DFT results

perovskite-type BErRh₃ | r2SCAN | G 96.8 GPa | Young's modulus 250 GPa | Poisson's coefficient ν 0.29 | density 11.3 g/cm³ | bulk modulus 200 GPa | AU 0.37
CaIn₃Y₂ (P4/mmm, tetragonal) | r2SCAN | G 26.4 GPa | Young's modulus 67.7 GPa | Poisson's coefficient ν 0.28 | density 5.77 g/cm³ | bulk modulus 52.3 GPa | AU 3.0
AuFe₂Sc₆ (Immm, orthorhombic) | r2SCAN | G 33.1 GPa | Young's modulus 86.5 GPa | Poisson's coefficient ν 0.31 | density 5.34 g/cm³ | bulk modulus 74.7 GPa | AU 0.25
B33 ZrNi (Cmcm) | r2SCAN | G 38.9 GPa | Young's modulus 107 GPa | Poisson's coefficient ν 0.38 | density 7.52 g/cm³ | bulk modulus 147 GPa | AU 4.9
La2Y2Co (C2/m) | r2SCAN | G 11.8 GPa | Young's modulus 31.6 GPa | Poisson's coefficient ν 0.34 | density 5.53 g/cm³ | bulk modulus 30.9 GPa | AU 2.2
C₂GeSc₄Si (P6̄m2, hexagonal) | r2SCAN | G 78.9 GPa | Young's modulus 191 GPa | Poisson's coefficient ν 0.21 | density 3.83 g/cm³ | bulk modulus 110 GPa | AU 0.06
ordered Sn₀.₅Ge₀.₅S (P2₁/m, monoclinic) | r2SCAN+rVV10 | G 21.9 GPa | Young's modulus 53.0 GPa | Poisson's coefficient ν 0.21 | density 4.63 g/cm³ | bulk modulus 27.5 GPa | AU 1.8
SSb₂Se₂ (R3̄m, rhombohedral) | r2SCAN+rVV10 | G 22.6 GPa | Young's modulus 56.2 GPa | Poisson's coefficient ν 0.24 | density 5.50 g/cm³ | bulk modulus 32.2 GPa | AU 1.7
CaZrPd2 (P4/mmm) | r2SCAN | G 32.9 GPa | Young's modulus 87.1 GPa | Poisson's coefficient ν 0.33 | density 6.93 g/cm³ | bulk modulus 82.6 GPa | AU 0.30
Ti3Te2Se2 (C2/m) | r2SCAN | G 38.7 GPa | Young's modulus 93.3 GPa | Poisson's coefficient ν 0.21 | density 5.80 g/cm³ | bulk modulus 52.5 GPa | AU 0.36
In₅Pd₄Pt (P4/mmm, tetragonal) | r2SCAN | G 31.9 GPa | Young's modulus 88.9 GPa | Poisson's coefficient ν 0.39 | density 11.3 g/cm³ | bulk modulus 139 GPa | AU 2.7
PdSnYb (P6̄2m, hexagonal) | r2SCAN | G 30.8 GPa | Young's modulus 82.6 GPa | Poisson's coefficient ν 0.34 | density 10.2 g/cm³ | bulk modulus 84.4 GPa | AU 1.7
Y2Ir2Ga3 (C2/m) | r2SCAN | G 49.5 GPa | Young's modulus 130 GPa | Poisson's coefficient ν 0.32 | density 9.72 g/cm³ | bulk modulus 111 GPa | AU 1.1
Ir3Si4 (Pnma) | r2SCAN | G 109 GPa | Young's modulus 279 GPa | Poisson's coefficient ν 0.29 | density 11.3 g/cm³ | bulk modulus 216 GPa | AU 0.22; vs observed: density = 11.36 g/cm³ (Rh3Si4 type, powder, X-ray density)
WMnP (Pnma) | r2SCAN | G 111 GPa | Young's modulus 286 GPa | Poisson's coefficient ν 0.29 | density 11.9 g/cm³ | bulk modulus 221 GPa | AU 0.48
AgPtSn₂Sr₂ (Pmc2₁, orthorhombic) | r2SCAN | G 28.1 GPa | Young's modulus 73.1 GPa | Poisson's coefficient ν 0.30 | density 7.70 g/cm³ | bulk modulus 60.7 GPa | AU 0.33
Ca4PdAg3 (Pmm2) | r2SCAN | G 18.2 GPa | Young's modulus 47.6 GPa | Poisson's coefficient ν 0.31 | density 4.73 g/cm³ | bulk modulus 41.2 GPa | AU 0.42
NiS₄Zr₂ (Cm, monoclinic) | r2SCAN | G 44.7 GPa | Young's modulus 112 GPa | Poisson's coefficient ν 0.26 | density 4.53 g/cm³ | bulk modulus 76.6 GPa | AU 0.76
Y3Mg2Sb3O14 (R-3m) | r2SCAN | G 104 GPa | Young's modulus 260 GPa | Poisson's coefficient ν 0.25 | density 5.64 g/cm³ | bulk modulus 173 GPa | AU 0.03
Cl₅Cs₂NbS (I4mm, tetragonal) | r2SCAN+rVV10 | G 8.1 GPa | Young's modulus 20.8 GPa | Poisson's coefficient ν 0.28 | density 3.53 g/cm³ | bulk modulus 16.0 GPa | AU 0.50
BiHfMg (P4/nmm, tetragonal) | r2SCAN | G 39.0 GPa | Young's modulus 98.5 GPa | Poisson's coefficient ν 0.26 | density 9.54 g/cm³ | bulk modulus 69.5 GPa | AU 0.42
Cl₅Cu₄S₂ (P1̄, triclinic) | r2SCAN | G 10.0 GPa | Young's modulus 26.6 GPa | Poisson's coefficient ν 0.32 | density 3.29 g/cm³ | bulk modulus 17.6 GPa | AU 8.2
B2 iron rhodium (Pm3̄m, cubic) | r2SCAN | G 86.3 GPa | Young's modulus 229 GPa | Poisson's coefficient ν 0.32 | density 9.84 g/cm³ | bulk modulus 216 GPa | AU 0.46; vs observed: Young's modulus = 170 GPa (measured Young's modulus)
silicon(IV) selenide (SiSe₂) (P2₁/c, monoclinic) | r2SCAN+rVV10 | G 8.3 GPa | Young's modulus 21.0 GPa | Poisson's coefficient ν 0.27 | density 3.80 g/cm³ | bulk modulus 14.7 GPa | AU 5.1; vs observed: SiSe2 (phase not stated): density = 3.665 g/cm³